molybdenum tungsten carbide MoWC2 [P-6m2] / DFT (PBEsol) / stiffness matrix element C13: 184.8 GPa / stiffness matrix element C33: 941.9 GPa / stiffness matrix element C44: 298.4 GPa / ν_H: 0.213 / polycrystalline longitudinal elastic wave velocity v_l: 7.854 km s⁻¹ / transverse acoustic velocity v_T in polycrystalline form: 4.744 km s⁻¹
Mg2Ti2Ir2InAl [P-4m2], (001)-plane biaxial strain: -0.5% / DFT (r2SCAN) / strong optical absorption onset E_onset at 10 μm⁻¹: 1.494 eV / reflectance R at λ = 589 nm: 58.26 % / refractive index n (λ = 589 nm): 5.546 / extinction coefficient k at 589 nm: 3.209 / refractive index n (λ = 193 nm): 1.530 / extinction coefficient k at 193 nm: 2.174
Fe6Co2Pt3Ni intermetallic [Amm2], (100)-plane biaxial strain: +0.75% / DFT (PBEsol) / average volume per atom: 12.2 A^3/atom
cesium palladium nickel hydride Cs2PdNiH6 [P-3m1] / MACE-MPA-0 (machine-learned potential) / min. optical phonon freq. at Γ (imag. as negative): 35.81 cm-1
SnGe3Se3Te [Pm], +3.38% shear strain between [010] and [100] / r2SCAN+rVV10 / orientationally averaged effective hole mass (harmonic average): 0.384 mₑ / E(ε) − E(0): 3.340 meV/atom / shear stress: 1.212 GPa
zirconium tantalum tungsten carbide ZrTa2WC4 [C2/m] / HISS / average volume per atom: 11.1 A^3/atom
MgTaRuAu intermetallic [F-43m] / rSCAN / average volume per atom: 16.4 A^3/atom
GdAu2Mg intermetallic [Fm-3m] / PET-OMat-S (machine-learned potential) / B_0: 75 GPa
LaCrO4 (lanthanum chromate(V)) [I41/a], constrained to the LaMoO4 lattice / DFT (PBEsol) / total magnetic moment per atom: 0.17 μB per atom
TiTaIrRu5 [Pmm2], on the lattice of TiTaIrCo5 / OFR2 / DOS within ~0.2 eV of E_F: 0.912 states/eV per atom
moganite (silicon dioxide) [C2/c], +1.5% uniaxial strain parallel to [100] / hybrid DFT (HSE06) / theoretical energy gap: 7.73 eV [lab value: unstrained SiO2 (phase not stated): band gap 9.0 eV (300 K)]
6H-zinc(II) sulfide [P63mc], (10-10)-plane biaxial strain: +2% / DFT (r2SCAN) / average volume per atom: 20.0 A^3/atom [lab value: unstrained ZnS (10-layer polytype, P63mc): volume 19.76 Å³/atom (diffraction)]